Computed values

compound & space group & case & functional & remark & result & expt. \\
\hline
WSeTe & P-6m2 & - & r2SCAN+D3(BJ) & - & direction-averaged hole mass m$_h$ (harmonic mean) 0.626 m_0 & - \\
ordered Mg$_{0.25}$Zn$_{0.75}$Te & I$\bar{4}$2m & -0.8% [110] uniaxial strain & PET-MAD-S 1.6 (machine-learned potential) & - & energy relative to the unstrained structure 0.314 meV per atom; uniaxial stress (tension positive) -0.434 GPa & - \\
HfV2O7 & Pa-3 & +1.6% biaxial strain in the (111) plane & PET-OMat-S (machine-learned potential) & - & atomic volume 18.4 Å³/atom & unstrained HfV2O7 (Pa-3): volume 16.77 Å³/atom (diffraction) \\
Ti$_5$NbC$_3$N$_3$ & Cm & -1.6% [100] uniaxial strain & PBEsol & - & atomic volume 9.7 Å³/atom & - \\
TaSiC$_2$ & P6$_3$mc & external pressure of 9 GPa & PBE & - & atomic volume 11.9 Å³/atom & - \\
LaNi$_4$Cu & P$\bar{6}$m2 & - & r2SCAN & - & calculated energy band gap 0.00 eV & LaNi4Cu (Haucke compound, P6/mmm): band gap 0 eV (a metal, no gap) \\
NbV3O8 & Cm & spins ferromagnetic & PBE & - & calculated energy band gap 0.00 eV & - \\
tetragonal ReCoCa$_{2}$O$_{6}$ & I4/m, #87 & - & PBE & - & net magnetization 0.20 μB per atom & - \\
anhydrite II (calcium sulfate) & - & (001)-plane biaxial strain: -2.4%, cell clamped out of plane & HSE06@PBE & - & calculated smallest direct gap 8.949 eV & - \\
SnTiO$_2$Se & Pmm2 & - & HSEsol & - & calculated energy band gap 0.00 eV & - \\
YPd$_2$B$_2$C (yttrium palladium borocarbide) & I4/mmm & - & PBE & - & atomic volume 12.8 Å³/atom & - \\
VNb2TaO8 & Cmm2 & - & PBEsol & - & atomic volume 11.3 Å³/atom & - \\
HfZrO4 & P21/m & +4.5% shear strain between [100] and [010] & PBE & - & energy relative to the unstrained structure 3.972 meV per atom; stress in shear 2.432 GPa & - \\
CsMnF3 & Pm-3m & on the lattice of RbMnF3 & PET-OMat-S (machine-learned potential) & - & bulk modulus B$_0$ 77 GPa & - \\
RuNi$_3$Si$_2$ & P$\bar{3}$m1 & - & PBE & - & atomic volume 11.6 Å³/atom & - \\
GeSe (germanium selenide) & - & 2D form & r2SCAN & doubtful & electron affinity (EA) 3.67 eV & - \\
BiAlSb$_2$Te$_6$ & R3m & - & r2SCAN+D3(BJ) & - & DOS within ~0.2 eV of E$_F$ 0.027 states/eV per atom & - \\
ordered Sc$_{0.75}$Ga$_{0.25}$N & R$\bar{3}$m & - & PET-MAD-S 1.6 (machine-learned potential) & - & Hill shear modulus 130.8 GPa; aggregate Young's modulus Y (VRH) 326.2 GPa; single-crystal elastic constant C11 429.2 GPa; single-crystal elastic constant C12 128.6 GPa; single-crystal elastic constant C13 96.93 GPa; single-crystal elastic constant C33 430.5 GPa & - \\
NiCu & C2/m & -1.2% uniaxial strain along [010] & LDA & doubtful & DOS within ~0.2 eV of E$_F$ 1.027 states/eV per atom & - \\
Ta$_5$NbC$_6$ & P$\bar{6}$ & external pressure of 6 GPa & PBE & - & atomic volume 12.0 Å³/atom & - \\
HfWSSe$_3$ & P3m1 & - & rev-vdW-DF2 & - & formation enthalpy -0.91 eV atom⁻¹ & - \\
ordered Mg$_{0.5}$Cd$_{0.5}$S & P4/mmm & - & HSE06 & - & calculated energy band gap 1.23 eV & - \\
ZrMo2O8 & - & sheet, +3.2% uniaxial strain in its plane, at right angles to a shortest lattice vector & PBEsol & - & ⟨d$_{NN}$⟩ 1.783 angstrom; geometric thickness (center to center of the outermost atoms) 6.841 angstrom; shortest Mo–X distance (X in the first shell) 1.684 angstrom; maximum distance from Mo to its first-shell neighbors 1.804 angstrom; in-plane transverse strain -1.058 % & - \\
ordered Ge$_{0.875}$Si$_{0.125}$ & Pmn2$_1$ & - & PBEsol & - & Hill shear modulus 47.95 GPa; aggregate Young's modulus Y (VRH) 117.3 GPa; Voigt-Reuss-Hill Poisson ratio ν$_{VRH}$ 0.223; Vickers hardness (empirical model) 7.241 GPa; longitudinal sound velocity v$_l$ (polycrystalline) 5.200 km/s; v$_t$ (polycrystal) 3.104 km/s & - \\